We ran r²SCAN on tetragonal Y2MnRh4As3 in P-4m2 and found that its largest spin moment within a sphere is 3.63 μB.

We ran r2SCAN+U on KFe$_2$Al$_3$Si$_2$O$_{12}$H$_2$ in P1, No. 1 and found that its largest spin moment within a sphere is 3.47 μB.

When NH4Ti(C2O4)2·2H2O in P6422 is calculated with r2SCAN+U+rVV10, the largest spin moment within a sphere is 0.72 μB.

When La3Ga2CrO9 in P-3m1 is calculated with r2SCAN+U, the largest spin moment within a sphere is 2.34 μB.

We ran r²SCAN on Ga$_2$VTi$_2$ in P4/mbm, No. 127 and found that its largest spin moment within a sphere is 2.01 μB and its best other order less best altermagnet is -154 meV per magnetic atom.

When Ca2Co2Ga3 in C2/m is calculated with r²SCAN, the largest spin moment within a sphere is 1.12 μB.

We ran r²SCAN on Sc3In2Ga in P4/mmm and found that its largest spin moment within a sphere is 0.43 μB.

When Ga$_8$Mn$_4$Ca in I4/mmm, No. 139 is calculated with r²SCAN, the largest spin moment within a sphere is 3.34 μB and the best other order less best altermagnet is -31 meV per magnetic atom.

We ran r2SCAN+U on NiMg$_2$O$_3$ in Immm, No. 71 and found that its largest spin moment within a sphere is 1.68 μB.

We ran r²SCAN on V$_4$ZrS$_8$ in P6$_3$/mmc, No. 194 and found that its largest spin moment within a sphere is 0.97 μB and its best other order less best altermagnet is -4.9 meV per magnetic atom.

When Sr$_2$FeWO$_6$ (strontium iron tungstate) in P2$_1$/c, No. 14 is calculated with r2SCAN+U, the largest spin moment within a sphere is 3.45 μB and the best other order less best altermagnet is -5.5 meV per magnetic atom. As measured, it has an ordered moment of 3.86 μB (for Fe, 10 K, neutron powder diffraction).

We ran r²SCAN on GaPdAgF$_6$ in P4$_2$nm, No. 102 and found that its largest spin moment within a sphere is 1.43 μB and its best other order less best altermagnet is -3.3 meV per magnetic atom.